Simulation summary

Al3N2P (P3m1), Sc substituting for Al (site 3 of 6), 1 in 18 / DFT (PBE) / density of states within about 0.4 eV of the Fermi level: 0.054 states/eV per atom
1T-hafnium disulfide / MACE-MPA-0+D3(BJ) (machine-learned potential) / volume: 22 Å³/atom
layered lithium cobalt oxide (R-3m, No. 166), (11-20) facet, 7.1 Å thick layer / DFT (PBEsol) / computed band gap: 0.0 eV
InGa4As4P (I-4) / r2SCAN meta-GGA (remark: doubtful: it includes the strain energy of another functional's geometry) / formation energy: -0.4 eV/atom
α-germanium monosulfide, 2D slab, 2L / DFT-LDA / ionization energy: 5.1 eV; vs experiment: GeS (orthorhombic (GeS-type, Pnma)): ionisation energy = 5.7 eV (photoemission)
Mo1 Se1 Te1 (R3m, No. 160) / DFT-LDA / bulk modulus: 55 GPa
Cu2 Ga1 In1 Se4 (I-42m, No. 121) / DFT (PBEsol) / energy of mixing from CuInSe2 and CuGaSe2 in the P-4m2 structure: -1.661 meV/atom
N4 Nb3 V1 (P-6m2, No. 187) / WC / density of states within about 0.4 eV of the Fermi level: 0.292 states/eV per atom
MoTe2 (molybdenum ditelluride), 2D slab / r2SCAN meta-GGA / work function: 4.6 eV
F4 Ga1 Rb1, film, in (100) orientation,, thickness: approx. 7 Å, indexing: ordered cell / DFT (PBE) / electron affinity: 3.0 eV
ScCuTe2 (P3m1) / RPBE / computed smallest direct gap: 0.758 eV
TlGaSeTe (P4/mbm) / HSE06@PBE / computed smallest direct gap: 1.112 eV
Hf1 S1 Se1, neutral hafnium vacancy (VHf) in a sheet, simulation box of 36 atoms / DFT (PBE) (remark: doubtful) / ionization energy: 6.1 eV
RuCoNi2Ge4 (Pm), neutral Co vacancy (site 2 of 2), 32-atom cell / r2SCAN meta-GGA / density of states within about 0.4 eV of the Fermi level: 0.335 states/eV per atom / spin polarisation near the Fermi level: -8.67 % / net spin moment of the cell: 1.179 μB / largest spin moment on one atom: 0.885 μB
LaAgOS (lanthanum silver oxysulfide) (P4/nmm, No. 129), (100) facet, 12.3 Å thick layer / r2SCAN meta-GGA / ionization energy: 4.1 eV
Mg3ZnSe2S2 (P4/mmm) / SevenNet-l3i5 (machine-learned potential) (remark: doubtful: the cell and its end members may not have kept one structure) / energy of mixing from Mg3ZnS4 and Mg3ZnSe4 in the Pm-3m structure: 10.51 meV/atom